Hg2Zn3STe4 [No. 160] by PET-MAD-S 1.6 (machine-learned potential) (remark: without LO-TO splitting) -> maximum zone-center phonon frequency (no LO-TO splitting) 298 cm⁻¹
W4Ru2CoCu [No. 38] by PET-OMat-S (machine-learned potential) (remark: without LO-TO splitting) -> maximum zone-center phonon frequency (no LO-TO splitting) 247 cm⁻¹
K2Cu [No. 191] by hybrid DFT (HSE06) (remark: without LO-TO splitting) -> maximum zone-center phonon frequency (no LO-TO splitting) 120 cm⁻¹
Ta3In2Te6 [No. 155] by DFT (r2SCAN) (remark: without LO-TO splitting) -> maximum zone-center phonon frequency (no LO-TO splitting) 203 cm⁻¹
TiW3Co8 [P-4m2] by DFT (PBEsol) (remark: without LO-TO splitting) -> maximum zone-center phonon frequency (no LO-TO splitting) 417 cm⁻¹
TiAl5TaFe2 [No. 8] by PET-OMat-S (machine-learned potential) (remark: without LO-TO splitting) -> maximum zone-center phonon frequency (no LO-TO splitting) 372 cm⁻¹
Mg3TiRh4 [No. 123] by PET-OMAD-S (machine-learned potential) (remark: without LO-TO splitting) -> maximum zone-center phonon frequency (no LO-TO splitting) 347 cm⁻¹
CF3I [No. 64], under 1 GPa pressure by rVV10 (remark: without LO-TO splitting) -> maximum zone-center phonon frequency (no LO-TO splitting) 1091 cm⁻¹
Cr3Pt [Pm-3m] by DFT (r2SCAN) (remark: without LO-TO splitting) -> maximum zone-center phonon frequency (no LO-TO splitting) 273 cm⁻¹
LaCuGe [No. 187], (0001) plane strained biaxially by +0.75% by DFT (PBEsol) (remark: without LO-TO splitting) -> maximum zone-center phonon frequency (no LO-TO splitting) 215 cm⁻¹
ε-FeSi [No. 198] by DFT (r2SCAN) (remark: without LO-TO splitting) -> maximum zone-center phonon frequency (no LO-TO splitting) 489 cm⁻¹ [measured: highest zone-centre phonon = 454 cm⁻¹ (cubic B20, single crystal, 4 K, far-infrared reflectivity)]
Cs3RbBr4 [Im-3m] by DFT (PBEsol) (remark: without LO-TO splitting) -> maximum zone-center phonon frequency (no LO-TO splitting) 87 cm⁻¹
Sc2ZrTiCo4 [No. 123] by MACE-MPA-0 (machine-learned potential) (remark: without LO-TO splitting) -> maximum zone-center phonon frequency (no LO-TO splitting) 273 cm⁻¹
Zn2GaSn [Pmma] by DFT (PBEsol) (remark: without LO-TO splitting) -> maximum zone-center phonon frequency (no LO-TO splitting) 160 cm⁻¹
MgAg2SnS4 [No. 111] by DFT (PBEsol) (remark: without LO-TO splitting) -> maximum zone-center phonon frequency (no LO-TO splitting) 338 cm⁻¹
BeHg3Se2Te2 [No. 25] by SG4 (remark: without LO-TO splitting) -> maximum zone-center phonon frequency (no LO-TO splitting) 427 cm⁻¹
Co7PtNi2 [No. 156] by MACE-MPA-0 (machine-learned potential) (remark: without LO-TO splitting) -> maximum zone-center phonon frequency (no LO-TO splitting) 260 cm⁻¹
Au4Ga3P3 [No. 156] by DFT (PBEsol) (remark: without LO-TO splitting) -> maximum zone-center phonon frequency (no LO-TO splitting) 217 cm⁻¹
HfS2O6 [No. 164] by SevenNet-l3i5+D3(BJ) (machine-learned potential) (remark: without LO-TO splitting) -> maximum zone-center phonon frequency (no LO-TO splitting) 1116 cm⁻¹
Zr2FeIn [No. 123] by DFT (r2SCAN) (remark: doubtful: it relaxed to a cell whose proportions differ from the given one's by over 8%; without LO-TO splitting) -> maximum zone-center phonon frequency (no LO-TO splitting) 204 cm⁻¹
Au2Ga2S3Te [C2] by DFT (r2SCAN) (remark: without LO-TO splitting) -> maximum zone-center phonon frequency (no LO-TO splitting) 344 cm⁻¹
Mn7Fe2O6 [No. 12] by PET-OMat-S (machine-learned potential) (remark: doubtful: it relaxed to a cell whose proportions differ from the given one's by over 8%; without LO-TO splitting) -> maximum zone-center phonon frequency (no LO-TO splitting) 550 cm⁻¹
HfZr4N4 [No. 87] by PET-OMat-S (machine-learned potential) (remark: without LO-TO splitting) -> maximum zone-center phonon frequency (no LO-TO splitting) 533 cm⁻¹
C6H14O5 [No. 5], under 6 GPa pressure by r2SCAN+D3(BJ) (remark: without LO-TO splitting) -> maximum zone-center phonon frequency (no LO-TO splitting) 3291 cm⁻¹